DFT results

- cubic BZO (Pm-3m): vdW-DF-cx volume per atom 14.7 Å³/atom [experimental value: volume = 14.73 Å³/atom (diffraction)]
- spinel magnesium chromite: r2SCAN atomization energy per atom 5.50 eV atom⁻¹
- natrotantite (Na2Ta4O11): r²SCAN+D4 lattice parameter along the a axis 6.203 angstrom, c 36.621 angstrom [experimental value: a = 6.209, c = 36.609 Å (natrotantite)]
- Sr2CuO2Br2 (I4/mmm), on the r2SCAN+U+rVV10 structure: G0W0@r²SCAN (remark: by VASP) calculated Eg 2.07 eV
- layered LCO (R-3m): r²SCANh calculated smallest valence-to-conduction band separation at the same k-point 3.50 eV
- scheelite-type hafnium germanate: vdW-DF2 elastic tensor component C33 268 GPa, elastic tensor component C44 69.0 GPa, elastic tensor component C66 103 GPa
- scheelite-type lead(II) molybdate: rVV10 calculated Eg 2.61 eV
- Ni4B3 (Pnma): LDA lattice parameter along the a axis 11.689 angstrom, b-axis lattice constant 2.958 angstrom, c 6.425 angstrom [experimental value: a = 11.954, b = 2.982, c = 6.568 Å (diffraction, on the paper's own axes)]
- skutterudite cobalt triarsenide (Im-3): PET-OMat, Reuss's bound at 300 K, on a structure that the potential relaxed and DFT didn't B0 109 GPa [experimental value: bulk modulus = 101 GPa (skutterudite)]
- tetragonal calcium tungsten oxide: rVV10 (remark: without LO-TO splitting) highest-frequency Γ mode without LO–TO splitting 879 cm-1 [experimental value: highest zone-centre phonon = 911 cm⁻¹ (room-temperature Raman scattering)]
- Rb2AgVS4 (Fddd), on the r2SCAN+rVV10 structure: G0W0@r²SCAN calculated Eg 2.80 eV
- defect chalcopyrite zinc indium telluride: PBE+D3 formation energy per atom -0.31 eV atom⁻¹
- mercury chromium selenide (HgCr2Se4) (Fd-3m): RPBE compressional wave velocity vp 3.77 km/s, shear sound velocity 1.95 km/s, Debye temperature 225 K [experimental value: Debye temperature = 540 K (spinel, high temperature range)]
- CrB-type niobium monoboride (Cmcm): revTPSS lattice parameter along the a axis 3.285 angstrom, b-axis lattice constant 8.707 angstrom, c 3.158 angstrom [experimental value: a = 3.297, b = 8.722, c = 3.165 Å (on the paper's own axes)]
- D8₈ Mn5Si3: revPBE magnetization M 1.50 μB/atom
- Ce6Si4S17 (P-1): PBE+D3 calculated smallest valence-to-conduction band separation at the same k-point 0.12 eV [experimental value: band gap = 2.56 eV (triclinic)]